With DFT-HSE06, we obtain for ZrRhPtPd [Pmmm] a computed band gap of 0.0 eV.
Calculations on NbCu3 [P4/nmm] (with the lattice vectors of NbAu3) with DFT-PBEsol yield a computed band gap of 0.0 eV.
Calculations on SrNiF6 [R-3m] (under biaxial strain of -1.5% in the (11-20) plane) with PBE0 yield a computed band gap of 4.5 eV.
With DFT-HSE06, we obtain for Cr5FeIr2N2 [I4/mmm] a computed band gap of 0.0 eV.
Calculations on Sn2Ge5Si [P3m1] (ε = +3% along [0001], all other strain components zero) with DFT-HSE06 yield a computed band gap of 0.0 eV.
Calculations on Ta4Nb4NiPd3 [I4mm] with DFT-PBEsol yield a computed band gap of 0.0 eV.
Calculations on TaV2C3 [P-6m2] with DFT-HSE06 yield a computed band gap of 0.0 eV.
Calculations on Hg2Zn4TeSSe4 [C2] with PBEsol+D3(BJ) yield a computed band gap of 0.2 eV.
With r²SCAN+rVV10, we obtain for TlInCd2F4Cl2 [I4mm] a computed band gap of 1.7 eV.
With optPBE-vdW, we obtain for Nb2NiSi2 [Immm] a computed band gap of 0.0 eV.
With DFT-HSE06, we obtain for In2Ga2PSb3 [Cm] a computed band gap of 0.6 eV.
With DD-RSH-CAM+SOC, we obtain for CsLi2F3 [I4/mmm] a computed band gap of 12.7 eV.
Calculations on SrCuSeF [P4/nmm] (+2% uniaxial strain along [110]) with DFT-PBEsol yield a computed band gap of 1.3 eV. As measured, SrCuSeF (P4/nmm) has an optical gap of 2.8 eV (at an unstated temperature, by optical transmission, on a film).
With HSEsol+SOC, we obtain for B19 MoIr (under biaxial strain of -1% in the (001) plane) a computed band gap of 0.0 eV. As measured, unstrained MoIr (Pmma) has a band gap of 0 eV (a metal, no gap).
Calculations on MgHgZn2Te4 [P3m1] (under biaxial strain of -2% in the (0001) plane) with DFT-HSE06 yield a computed band gap of 1.3 eV.
Calculations on BeCd5S4Se2 [Cm] with DFT-PBEsol yield a computed band gap of 1.1 eV.